DFT results

[r2SCAN] Sr2ZrFeO6 [Fm-3m]: density of states N(E) averaged over approximately E_F ± 0.2 eV = 0.382 states/eV per atom, spin polarisation in the vicinity of the Fermi level = -99.98 %, largest on-site spin moment = 1.770 μB
[PBEsol] InScGaAlO6 [R3], -0.75% uniaxial strain along [0001]: average strain perpendicular to the loading direction = 0.181 %
[PBEsol] LaBiAl2O6 [I-42m]: harmonic mean of the directional hole effective masses = 1.209 m₀
[PBE] B2 IrAl [Pm-3m]: ⟨v_F⟩ = 4.352 10⁵ m/s
[PBEsol] calcite CaCO3 [R-3c], -0.8% biaxial strain in the (0001) plane: atomic volume = 12 Å^3/atom [expt.: unstrained CaCO3 (R-3c): volume = 12.27 Å³/atom (diffraction)]
[MACE-MPA-0+D3(BJ) (machine-learned potential)] trigonal Te [#152], under uniaxial strain of +2% in the [11̄00] direction, other dimensions fixed (remark: doubtful: it relaxed to a cell whose proportions differ from the given one's by over 8%): E_strain = 2.262 meV atom⁻¹, uniaxial stress (tension positive) = 1.141 GPa
[PBE] CdZn3S4 [P3m1], +2.4% uniaxial strain along [0001], other dimensions held: average nearest-neighbor distance ⟨d_NN⟩ = 2.407 Å, minimum first-shell distance around Cd = 2.521 Å, longest Cd–X distance (X = first-shell neighbor) = 2.591 Å
[HSE06] Sb₄S₃Te₃ [#160] (remark: doubtful: the step to a band edge, which was taken from another method's bands, may not hold here): theoretical energy band gap = 0.2 eV
[PBEsol] LuTaO4 [P-4m2]: ΔE_f = -3.2 eV per atom
[r2SCAN] Zr2SiGeO8 [Imm2]: ΔE_f = -2.9 eV per atom
[r2SCAN] TaMnC [#119] (remark: not the ground state): magnetic moment = 0.8 μB/atom
[PBEsol] LaYAl2O6 [I-42m], -1% uniaxial strain along [001]: atomic volume = 10 Å^3/atom